r²SCANh predicts that Cu<sub>2</sub>CdIn<sub>2</sub>Se<sub>5</sub> [Cm] has a calculated minimum direct band gap of 0.49 eV, a density of 5.67 g/cc and a signed distance to the hull of all other phases (positive above) of 13 meV/atom. r²SCAN gives Mg<sub>2</sub>ZnS<sub>3</sub> [Cmc2<sub>1</sub>] (gap: HSE06, wavelength: 589, thickness: 500) a calculated Kane energy E<sub>P</sub> of the lowest direct interband transition of 3.91 eV. r²SCAN gives the FeNi<sub>4</sub>Pt<sub>4</sub> (301) surface [I4/mmm] (remark: on (301), O next to Fe and Ni, H to Pt) a DFT-r2SCAN reaction barrier for H<sub>2</sub>O dissociation from the adsorbed molecular precursor of 0.72 eV, a kinetic barrier to dissociative adsorption of H<sub>2</sub>O gas with the r2SCAN meta-GGA of 0.11 eV and a DFT-r2SCAN transition-state energy for bond cleavage in H<sub>2</sub>O of 0.115 eV. r²SCAN predicts that K<sub>2</sub>ZrGe<sub>2</sub>O<sub>7</sub> [C2/c] has a depth of the electron polaron state below the conduction band minimum of 2.96 eV and a self-trapping energy E<sub>ST</sub> for electrons of 0.70 eV. r²SCAN gives TiCu<sub>3</sub>Al<sub>2</sub> [P-3m1] a net magnetic moment μ of 0.00 Bohr magnetons per atom. r²SCAN gives Tm<sub>3</sub>HfN<sub>4</sub> [Cmmm] an E<sub>f</sub> of -2.12 eV/atom. r²SCAN, averaged at 300 K, over all directions predicts that Cu<sub>2</sub>CdO<sub>4</sub> [I4<sub>1</sub>/a] has a mean hole effective mass m<sub>h</sub>* of 3.55 m_0. r²SCAN gives Nb<sub>3</sub>NiSi<sub>3</sub> [C2/m] a net magnetic moment μ of 0.00 Bohr magnetons per atom. GGA-PBEsol predicts that Ca<sub>7</sub>Pt<sub>24</sub>GeO<sub>48</sub> [Cmmm] has a compression modulus of 202 GPa. r²SCAN predicts that the ordered Mg<sub>0.75</sub>Cd<sub>0.25</sub>S (331) surface [P-43m] has a specific surface energy of 0.80 J/m2. Experiment gives ThOSe (P4/nmm) a volume of 18.88 Å³/atom (100 K, diffraction). optB86b-vdW predicts that ThOSe [P4/nmm] has a volume per atom of 19.0 Å3/atom. G0W0 with the Bethe-Salpeter equation (from r²SCAN) predicts that Mg<sub>3</sub>MoO<sub>6</sub> [R3] (remark: estimated for the indirect exciton, with the direct one at 3.32 eV) has a calculated optical gap E<sub>opt</sub> from G_0W_0 plus the Bethe-Salpeter equation of 3.14 eV. r²SCAN+rVV10 gives Ag<sub>16</sub>Hg<sub>7</sub>NiSn<sub>8</sub>Se<sub>8</sub>S<sub>24</sub> [Cm] a maximum atomic magnetic moment μ<sub>max</sub> of 1.33 μB, a μ<sub>0M</sub> of 0.00 T and an energy by which FM order is favored over the best competing order of -1 meV per magnetic atom. r²SCAN+rVV10 gives the (10-10) surface of Sc2MoO6 [P321] (against: CdTe) (remark: a learned potential puts a cut that couldn't be used 0.10 J/m² lower) an ionisation energy I at the semilocal level of 8.41 eV and a semilocal electron affinity χ = E<sub>vac</sub> − E<sub>C</sub> of 5.73 eV. the study of doping limits (r²SCAN+rVV10, against HSE06's band edges) predicts that Ag2Ga2Se3S [C2] has an upper limit of the Fermi level under n-type doping, measured down from the CBM of 0.48 eV and a p-type Fermi level limit above E<sub>v</sub> of -0.11 eV. r²SCAN gives the Ta<sub>8</sub>Rh (01-12) surface [R-3] a work function Φ of 4.00 eV. r²SCAN gives the Ir<sub>3</sub>Ge (112) surface [I4/mcm] a specific surface energy of 2.44 J/m2. r²SCANh predicts that Ba<sub>16</sub>FeSc<sub>7</sub>Mo<sub>8</sub>O<sub>48</sub> [I4/mmm] has a calculated band-gap energy of 0.00 eV. the study of adsorption in BEEF-vdW (on RPBE's structures) gives the Ca<sub>3</sub>LaPd<sub>4</sub> (104) surface [P4/mmm] a BEEF-vdW ensemble uncertainty in the H adsorption energy of 0.08 eV. r²SCAN+rVV10 predicts that Y12SnSi4S28 [P1] has an E<sub>f</sub> of -1.87 eV/atom. r²SCAN predicts that the (001) stannite ZnCu2GeS4 surface [#121] (slab: large) has a r²SCAN adsorption energy of S of 1.14 eV. r²SCAN gives the (10-10) surface of Mg2ZnBN3 [P63/mmc] an IP of 3.68 eV. r²SCAN predicts that YZn5 [P6/mmm] has an E<sub>f</sub> of -0.34 eV/atom. RPBE predicts that the MnTi<sub>2</sub>O<sub>4</sub> (021) surface [Pnnm] has a DFT (RPBE) adsorption energy for H* of 0.09 eV, a DFT (RPBE) adsorption energy for O* of -0.19 eV and a DFT-RPBE ΔΔE_ads(H − O) of 0.28 eV. Experimentally, LaScO3 (Pnma) has a band gap of 6.0 eV (onset of optical conductivity). PBE0 predicts that orthorhombic perovskite LaScO<sub>3</sub> has a calculated band-gap energy of 6.63 eV. r²SCAN+rVV10 gives SrBi<sub>2</sub>O<sub>6</sub> [P-31m] an E<sub>f</sub> of -1.55 eV/atom. r²SCAN+rVV10 gives Ag2HgGeTe2Se2 [C2] a volume per atom of 28.8 Å3/atom. r²SCAN predicts that CuTi2S4 [R-3m] (remark: the magnetic order is undecided) has a maximum atomic magnetic moment μ<sub>max</sub> of 0.73 μB, a μ<sub>0M</sub> of 0.09 T, a spin polarization ratio at the Fermi energy (absolute value) of 86 % and an energy by which FM order is favored over the best competing order of 1 meV per magnetic atom. r²SCAN+U gives Ca<sub>2</sub>CoTeO<sub>6</sub> [P2<sub>1</sub>/c] (element: O, face: (0 0 1)) an O vacancy formation energy E<sub>vac</sub> at the surface of 2.77 eV. HSE predicts that Y4InN3 [P63/mmc] has a calculated band-gap energy of 0.00 eV. r²SCAN+rVV10 predicts that RbTa(PO<sub>4</sub>)<sub>2</sub> [C2/m] has a density of 4.13 g/cc, a signed distance to the hull of all other phases (positive above) of -14 meV/atom and an E<sub>coh</sub> of 5.96 eV/atom. r²SCAN gives In<sub>2</sub>(N<sub>2</sub>H<sub>6</sub>)F<sub>8</sub>·2H<sub>2</sub>O [P-1] a r2SCAN high-frequency relative permittivity of 2.25.